Formula & Symmetry & Method & G [GPa] & Tensile modulus [GPa] & ν & Crystallographic density D$_{x}$ [g/cm³] & B [GPa] & A^U & lab value \\
\hline
CaGeO3 perovskite & Pnma & DFT-r2SCAN & 116 & 292 & 0.26 & 5.15 & 199 & 0.16 & shear modulus = 109 GPa (perovskite, isotropic aggregate), density = 5.17 g/cm³ (perovskite), bulk modulus = 194 GPa (orthorhombic perovskite, single crystal, high-pressure single-crystal X-ray diffraction) \\
Ba4PdP2 & I-42d & r²SCAN+rVV10 & 19.0 & 48.1 & 0.26 & 5.21 & 34.1 & 0.46 & - \\
Ba2AuBi & Fm-3m & r²SCAN+rVV10 & 17.4 & 44.7 & 0.29 & 7.97 & 35.0 & 0.32 & - \\
Ba$_{2}$Al$_{2}$As$_{3}$ & C2/m, no. 12 & r²SCAN+rVV10 & 19.8 & 51.4 & 0.30 & 4.75 & 43.2 & 1.2 & - \\
Ta$_{3}$Rh & Pm$\bar{3}$n, no. 223 & DFT-r2SCAN & 118 & 304 & 0.29 & 15.8 & 238 & 0.62 & - \\
C$_{16}$H$_{18}$CuO$_{10}$ & P$\bar{1}$, no. 2 & r²SCAN+rVV10 & 7.7 & 20.4 & 0.32 & 1.77 & 14.5 & 7.5 & - \\
BaSr2Zn6Al3 & P4/mmm & DFT-r2SCAN & 31.4 & 76.3 & 0.21 & 4.73 & 44.3 & 0.34 & - \\
Hf$_{2}$ZrFe$_{9}$ & R$\bar{3}$m, no. 166 & DFT-r2SCAN & 92.4 & 232 & 0.26 & 9.37 & 160 & 0.10 & - \\
HgAsP & P1, no. 1 & DFT-r2SCAN & 16.0 & 41.1 & 0.29 & 7.06 & 31.4 & 2.1 & - \\
Hf$_{4}$PdPt$_{3}$ & Pm, no. 6 & DFT-r2SCAN & 55.4 & 151 & 0.36 & 15.7 & 178 & 2.5 & - \\
Fe$_{3}$Co & P4/nmm, no. 129 & DFT-r2SCAN & 97.6 & 250 & 0.28 & 8.17 & 192 & 0.73 & - \\
hexagonal WO3 & P6/mmm & DFT-r2SCAN & 123 & 304 & 0.24 & 6.45 & 193 & 1.7 & WO3 (P21/c): bulk modulus = 27 GPa; WO3 (monoclinic, P21/c): density = 7.2 g/cm³ \\